Calculated properties

We ran r²SCAN+D3(BJ) on C18H10Cl2O2S2 (P-1) (+1.5% uniaxial strain parallel to [100]) and found that its mean atomic volume is 11.1 Å3/atom. Experimentally, unstrained C18H10Cl2O2S2 (P-1) has a volume of 11.20 Å³/atom (130 K, diffraction).